{"compound": "tetragonal V2MgO4", "space_group": "I41/amd", "system": "+1% biaxial strain parallel to (001), zero out-of-plane strain", "method": "PBEsol", "magnetic moment per atom [μB/atom]": 0.00}
{"compound": "HfPtSe4", "space_group": "P2/m", "method": "PBE", "remark": "doubtful: it includes the strain energy of another functional's geometry", "ΔE_f [eV atom⁻¹]": -0.80}
{"compound": "trigonal Al5Ag2Co", "space_group": "P-3m1", "system": "under uniaxial strain of +0.8% in the [0001] direction", "method": "EAM (force field)", "remark": "doubtful: it relaxed to a cell whose proportions differ from the given one's by over 8%", "energy relative to the unstrained structure [meV atom⁻¹]": 0.252, "applied uniaxial stress (σ > 0 for tension) [GPa]": 0.640}
{"compound": "hexagonal tungsten disilicide", "system": "-4.5% (0001) biaxial strain", "expt.": "unstrained WSi2 (I4/mmm): volume = 13.48 Å³/atom (diffraction)", "method": "PBEsol", "mean atomic volume [Å³/atom]": 12.6}
{"compound": "monoclinic MoTaTiSi6", "space_group": "P2", "method": "r2SCAN", "mean atomic volume [Å³/atom]": 13.9}
{"compound": "CsCl-type RuSc", "expt.": "density = 7.4 g/cm³ (B2), a = 3.203 Å (CsCl type)", "method": "PBEsol", "D_calc [g/cm3]": 7.619, "average nearest-neighbour interatomic distance [Å]": 2.744, "unit-cell parameter a [Å]": 3.169, "⟨d⟩ from the Sc site to its 8 NNs [Å]": 2.744}
{"compound": "monoclinic Mn2Cd2SeTe3", "space_group": "Cm", "method": "SevenNet-0+D3(BJ) (machine-learned potential)", "shear modulus (VRH average) [GPa]": 8.22, "E_Hill [GPa]": 23.23, "Poisson's ratio ν_H in the Hill approximation": 0.413, "polycrystalline P-wave velocity [km/s]": 3.224, "polycrystalline shear wave velocity [km/s]": 1.240, "Debye temperature derived from elastic moduli [K]": 133.4}
{"compound": "TaNbC2", "space_group": "Cm", "method": "PET-OMat-S (machine-learned potential)", "minimum optical phonon frequency ω_min at the Γ point (imaginary modes negative) [cm-1]": 83.33}
{"compound": "tetragonal SnFe2BaO6", "space_group": "P4/mmm", "method": "PET-OMat-S (machine-learned potential)", "shear modulus (VRH average) [GPa]": 51.92, "E_Hill [GPa]": 138.6, "elastic stiffness coefficient c11 [GPa]": 170.8, "elastic stiffness coefficient c12 [GPa]": 134.5, "elastic stiffness coefficient c13 [GPa]": 103.9, "elastic stiffness coefficient c33 [GPa]": 234.6}
{"compound": "antiperovskite SnCa3O", "space_group": "Pm-3m", "method": "MACE-MPA-0 (machine-learned potential)", "ΔE_f [eV atom⁻¹]": -1.69}
{"compound": "tetragonal CoSrCO2", "space_group": "P4/mmm", "method": "revPBE", "calculated bandgap energy [eV]": 0.00}
{"compound": "orthorhombic AuInS", "space_group": "Cmme", "method": "BLYP", "DOS near E_F (about ±0.2 eV) [states/eV per atom]": 0.171}
{"compound": "hcp Mg", "space_group": "P63/mmc", "system": "-3.6% biaxial strain in the (11-20) plane, other dimensions held", "expt.": "unstrained Mg (hcp, P63/mmc): highest zone-centre phonon = 7.23 THz, or 241 cm⁻¹ (290 K, Γ3+ mode, from force-constant fit to measured phonon data)", "method": "PBE", "remark": "without LO-TO splitting", "ω_max(Γ) [cm-1]": 298}
{"compound": "NiO", "space_group": "R-3m", "expt.": "shear modulus = 90.77 GPa (298 K, Voigt-Reuss-Hill average of measured pseudocubic elastic constants), Young's modulus = 231.9 GPa (single crystal, 298 K, Voigt-Reuss-Hill average of measured pseudocubic elastic constants)", "method": "PBEsol", "shear modulus (VRH average) [GPa]": 77.28, "E_Hill [GPa]": 207.9, "elastic stiffness coefficient c11 [GPa]": 324.6, "elastic stiffness coefficient c12 [GPa]": 165.7, "elastic stiffness coefficient c13 [GPa]": 186.3, "elastic stiffness coefficient c33 [GPa]": 288.4}
{"compound": "MoWSe4", "system": "2D slab, +1% equibiaxial in-plane strain", "method": "r2SCAN", "average nearest-neighbour interatomic distance [Å]": 2.538, "vertical distance between the top and bottom atoms [Å]": 3.297, "shortest Mo–neighbor distance in the first coordination shell [Å]": 2.541, "longest center-to-vertex distance in the Mo coordination polyhedron [Å]": 2.547}
{"compound": "monoclinic MoW4", "space_group": "C2/m", "method": "PBEsol", "DOS near E_F (about ±0.2 eV) [states/eV per atom]": 0.496}